Ti6HfNb2In3 [Cmmm] (+2.4% biaxial strain in the (001) plane, other dimensions held) was studied in TASK, where its computed energy band gap equals 0.00 eV. BaCaBeSb$_2$ [Cmc2$_1$, orthorhombic] (ε$_{biax}$ = +1.6% in the (100) plane, all other strains zero) was studied in HISS, where its computed energy band gap equals 0.87 eV. Within PBEsol, Rb$_2$ZnGeTe$_4$ [I$\bar{4}$2m, tetragonal] is found to have a computed energy band gap of 0.39 eV. Within GW (G0W0@HSE06), Na$_2$CuNbS$_4$ [I$\bar{4}$2m, tetragonal] is found to have a computed energy band gap of 2.13 eV. Within WC, AgAuO$_2$ [Pmmm, orthorhombic] is found to have a computed energy band gap of 0.00 eV. Within LDA, Y2ZrScP2 [Immm] is found to have a computed energy band gap of 0.00 eV. Within TPSS, Nb$_4$Ru$_2$Mo$_3$ [P$\bar{3}$m1, trigonal] is found to have a computed energy band gap of 0.00 eV. Ta$_2$CuAs$_4$ [P$\bar{4}$m2, tetragonal] was studied in HSE06, where its computed energy band gap equals 0.00 eV. Within HSE06, B$_4$P$_2$AsSb [Amm2, orthorhombic] (under 7.5 GPa pressure) is found to have a computed energy band gap of 1.23 eV. Within HSE06, BaIrGe$_3$ [Fmm2, orthorhombic] is found to have a computed energy band gap of 0.00 eV. Au$_2$SnCuIn$_2$ [C2, monoclinic] was studied in PBEsol, where its computed energy band gap equals 0.00 eV. Within HSE06, AuNiIn [F$\bar{4}$3m, cubic] is found to have a computed energy band gap of 0.00 eV. AuGeAs2 [C2/m] (+2% biaxial strain in the (100) plane) was studied in r²SCAN, where its computed energy band gap equals 0.00 eV. FeNi$_2$Cu [P4/mmm, tetragonal] was studied in TM, where its computed energy band gap equals 0.00 eV. HfSSe [P3m1, trigonal] was studied in PBE0-1/3, where its computed energy band gap equals 2.16 eV. YCuGa$_2$Al$_4$ [P4/mmm, tetragonal] was studied in SCAN+rVV10, where its computed energy band gap equals 0.00 eV. Within SCAN, TiMo$_2$N [P4/nmm, tetragonal] is found to have a computed energy band gap of 0.00 eV. Within MN12-SX, Cs$_3$TaS$_2$Se$_2$ [Fmm2, orthorhombic] is found to have a computed energy band gap of 3.09 eV. Within LAK, Hf$_4$CN$_3$ [P4/mmm, tetragonal] is found to have a computed energy band gap of 0.00 eV. Mg$_2$ZnCdPt$_2$O$_8$ [Imm2, orthorhombic] (under uniaxial strain of -1% in the [010] direction) was studied in DD-RSH-CAM, where its computed energy band gap equals 4.00 eV. Within HSE06, KMgBi [P4/nmm, tetragonal] (under 4 GPa pressure) is found to have a computed energy band gap of 1.45 eV. Measurements on KMgBi (P4/nmm) at ambient pressure find a band gap of 0.02 eV (single crystal, 5.2 K, scanning tunnelling spectroscopy). Within HSE06, ScAlN$_2$ [P4/mmm, tetragonal] is found to have a computed energy band gap of 1.81 eV. Within PBE0, NaICl$_2$ [C2/c, monoclinic] (biaxial ε$_∥$ = +2%, (001) plane) is found to have a computed energy band gap of 3.39 eV. Within r2SCAN+rVV10, NaSnAs [P6$_3$mc, hexagonal] is found to have a computed energy band gap of 0.48 eV. In the lab, NaSnAs (P63mc) shows a band gap of 0.65 eV (powder, diffuse reflectance). Cu2ZnSnSe4 [I-42m] (-1% biaxial strain in the (110) plane) was studied in PBEsol, where its computed energy band gap equals 0.00 eV. In experiments on unstrained Cu2ZnSnSe4 (tetragonal (kesterite or stannite), I-4), the band gap is 0.95 eV (300 K, spectroscopic ellipsometry). Nb$_4$InGeN$_2$ [P$\bar{6}$m2, hexagonal] was studied in HSE06, where its computed energy band gap equals 0.00 eV. rock-salt MgSe [Fm$\bar{3}$m, cubic] (ε$_{biax}$ = -3% in the (001) plane, all other strains zero) was studied in GW (G0W0@LDA), where its computed energy band gap equals 2.75 eV. In experiments on unstrained MgSe (zinc blende, F-43m), the band gap is 4.05 eV (300 K). Within optB88-vdW, CaCd$_2$ZnTe$_4$ [R3m, rhombohedral] is found to have a computed energy band gap of 0.68 eV. MgZn$_2$S$_2$Te [Imm2, orthorhombic] (under uniaxial strain of -2.4% in the [100] direction) was studied in DD-r2SCANH, where its computed energy band gap equals 2.31 eV. Within BEEF-vdW, Mo5RuAgAl [Pmm2] is found to have a computed energy band gap of 0.00 eV. SrZnO2 [R-3m] (-1.2% biaxial strain in the (0001) plane) was studied in HSE06, where its computed energy band gap equals 3.82 eV. In experiments on SrZnO2 (Pnma), the band gap is 3.95 eV (nanostructure, optical absorption edge). wolframite NiWO$_4$ (ε$_{biax}$ = +3% in the (100) plane, all other strains zero) was studied in vdW-DF2 (remark: not the ground state), where its computed energy band gap equals 0.86 eV. In the lab, NiWO4 (P2/c) shows an optical gap of 3.0 eV (from a Tauc plot that assumes an indirect gap, at room temperature, by optical absorption, on a platelet of compacted powder).